DFT results

* In$_3$Ga$_3$S$_2$Se$_4$ in Cm, -3% strain along [100], no Poisson relaxation: HSE06@PBE computed minimum vertical band gap 1.279 eV
* Y$_2$ScInN$_4$ in C2/m, uniaxial strain ∥ [001]: +2.4%: r²SCAN0 computed minimum vertical band gap 3.538 eV
* Ruddlesden-Popper Sr$_2$TiO$_4$, (100) in-plane biaxial strain of +1.5%, no out-of-plane cell relaxation: B3LYP computed minimum vertical band gap 3.932 eV
* GeSi$_3$O$_8$ in C2: HSE06 computed minimum vertical band gap 6.939 eV
* B-V$_2$O$_5$ in C2/c: mBJ computed minimum vertical band gap 2.000 eV [expt.: V2O5 (Pmmn): smallest direct gap = 2.3 eV (powder, diffuse reflectance)]
* BaSnZr$_2$O$_6$ in Pmm2, under biaxial strain of -1% in the (001) plane: r²SCAN+SOC computed minimum vertical band gap 3.347 eV
* MgZnGa$_4$O$_8$ in F-43m: PBEsol computed minimum vertical band gap 2.938 eV [expt.: MgZnGa4O8 (alloy, Fd-3m): band gap = 4.75 eV (optical absorption)]
* fluorite MgF$_2$ in Fm-3m: HSE06 computed minimum vertical band gap 9.061 eV [expt.: MgF2 (P42/mnm): band gap = 12.0 eV]
* SrAgOF in P4/nmm, at 8 gigapascals: revPBE+D3 computed minimum vertical band gap 0.570 eV
* CsAlSiO$_4$ in P6$_3$: HSE06@PBE computed minimum vertical band gap 6.512 eV
* BiTaSe$_4$ in I4$_1$/amd: PBE computed minimum vertical band gap 2.564 eV
* InScO$_3$ in P3m1, using the LaScO$_3$ cell parameters: mBJ computed minimum vertical band gap 3.046 eV
* Cd$_3$HgS$_4$ in P3m1, uniaxial strain ∥ [11-20]: -2%: PBE0@PBE computed minimum vertical band gap 2.125 eV
* WSe$_2$, two-dimensional (2D) nanosheet, using the WS$_2$ cell parameters: HSE06 computed minimum vertical band gap 2.683 eV
* SnO2 in C2221: r2SCAN computed minimum vertical band gap 2.798 eV [expt.: SnO2 (tetragonal, P42/mnm): band gap = 3.6 eV]
* RbKNb$_2$O$_6$ in P4/mmm, uniaxial strain ∥ [001]: -0.8%: TPSS computed minimum vertical band gap 1.616 eV
* HgZnS$_2$ in P3m1: PBE0 computed minimum vertical band gap 1.536 eV
* CdHfAs2 in R3m, at 1 GPa: HSE06@PBE computed minimum vertical band gap 2.004 eV
* CdTe: GW (G0W0 from LDA) computed minimum vertical band gap 1.146 eV [expt.: band gap = 1.5 eV (bulk)]
* PbSi$_2$N$_4$ in Imma: PBEsol (remark: doubtful: the gap is so narrow that the bands may be crossed or inverted) computed minimum vertical band gap 0.126 eV
* TiGeN$_2$O in Cc, shear strain of +2.25% between the [001] and [100] directions: PBE computed minimum vertical band gap 2.648 eV
* CsSnI$_2$Br perovskite in P4/mmm: HSE06@PBE computed minimum vertical band gap 0.785 eV [expt.: CsSnI2Br (alloy, Pm-3m): band gap = 1.37 eV (film, optical absorption onset)]
* Sn$_3$MgO$_4$ in Amm2, under biaxial strain of -0.8% in the (001) plane: PBE0@PBE computed minimum vertical band gap 3.683 eV
* KNaTa2O6 in P4/mmm, -1.2% biaxial strain in the (110) plane: PBEsol computed minimum vertical band gap 2.293 eV
* W$_2$SSe$_3$ in P-6m2, uniaxial strain ∥ [11-20]: -1%: GFN1-xTB (tight binding) computed minimum vertical band gap 1.190 eV
* Cd$_2$STe in R3m: HSEsol computed minimum vertical band gap 0.783 eV
* o-HfO$_2$ in Pca2$_1$: LDA computed minimum vertical band gap 4.542 eV [expt.: HfO2 (phase not stated): smallest direct gap = 5.9 eV]
* trigonal Se in P3$_2$21: rev-vdW-DF2 computed minimum vertical band gap 0.512 eV [expt.: smallest direct gap = 1.95 eV (at an unstated temperature)]
* Ca$_2$PbO$_4$ in Pbam: SCAN computed minimum vertical band gap 2.065 eV
* SnSi$_4$C$_5$ in R3m, (10-10) in-plane biaxial strain of +2.4%, no out-of-plane cell relaxation: PBE computed minimum vertical band gap 2.754 eV
* HfSSe in P3m1, (0001) in-plane biaxial strain of +1%, no out-of-plane cell relaxation: PBE0@PBE computed minimum vertical band gap 3.254 eV
* LiInPI in R3m, using the LiInPBr cell parameters: HSE06@PBE computed minimum vertical band gap 1.393 eV